Computed values

Compound & Space group & Case & experiment & Method & Remark & Result \\
\hline
CoPd2Ni3 & C2 & -3% uniaxial strain along [001] & - & MACE-MPA-0 (machine-learned potential) & doubtful & volume 13 Å³ per atom \\
HfZrO4 & P-4m2 & +2.4% uniaxial strain along [001] & - & SevenNet-0 (machine-learned potential) & - & energy relative to the unstrained cell 4.041 meV/atom; uniaxial stress, positive in tension 4.519 GPa \\
MgNi$_2$AgGe$_2$ & Pmn2$_1$, orthorhombic & applied [100]–[010] shear of +2.25% & - & DFT-PBE & - & density of states within about 0.4 eV of the Fermi level 0.406 states/eV per atom; energy relative to the unstrained cell 0.348 meV/atom; shear stress 0.283 GPa \\
strontium hafnate & R3m, rhombohedral & - & - & DFT-PBEsol & doubtful; without LO-TO splitting & highest zone-center phonon 597 cm⁻¹ \\
HfZrCl4F4 & P2 & - & - & PBE0 & - & computed smallest direct gap 6.168 eV \\
lead metastannate & Cmcm, orthorhombic & in the PbGeO$_3$ lattice & - & PBE+D3(BJ) & - & mean distance to the nearest neighbour 2.116 Å; mean distance from the Sn site to its 6 nearest neighbours 2.047 Å \\
ordered Ta$_{0.5}$Nb$_{0.5}$C & C2, monoclinic & - & - & MS2 & doubtful: it includes the strain energy of another functional's geometry & energy relative to the C2/m order 0.212 meV/atom \\
Cr$_4$Sn$_2$CN & P-3m1, trigonal & - & - & WC & - & computed band gap 0.0 eV \\
ordered AlP$_{0.75}$As$_{0.25}$ & I-42m, tetragonal & (001) plane strained biaxially by +1% & - & GW (G0W0 from PBE) & doubtful: the step to a band edge, which was taken from another method's bands, may not hold here & computed band gap 2.1 eV \\
EuPd$_3$P & P4/nmm, tetragonal & - & - & PBE+U & - & lattice constant a 5.913 Å; lattice constant c 5.367 Å \\
Sb2Ti2O7 & Fd-3m & - & - & SevenNet-0 (machine-learned potential) & - & formation energy -2.1 eV per atom \\
TiCu & P-6m2, hexagonal & under 7.5 GPa & TiCu (P4/mmm) at ambient pressure: volume 14.08 Å³/atom (diffraction) & DFT-PBEsol & - & volume 13 Å³ per atom \\
Cd2SeTe & P3m1 & +1.5% biaxial strain in the (0001) plane & - & PET-MAD-S 1.6 (machine-learned potential) & - & lowest optical phonon at the zone centre (negative if imaginary) 33.14 cm⁻¹ \\
MgCd$_3$Zn$_3$O$_7$ & Cm, monoclinic & -0.8% [001] uniaxial strain & - & DFT-PBE & - & longest distance from Zn to its first shell of neighbours 2.027 Å; mean transverse strain 0.252 % \\
Ir3CuAl12 & Pmm2 & at 5 GPa & - & DFT-r2SCAN & - & density of states within about 0.4 eV of the Fermi level 0.218 states/eV per atom \\
silica & Fd-3m, cubic & under 1.5 GPa & - & DFT-PBEsol & doubtful & hole mass (harmonic mean over directions) 1.524 m_e \\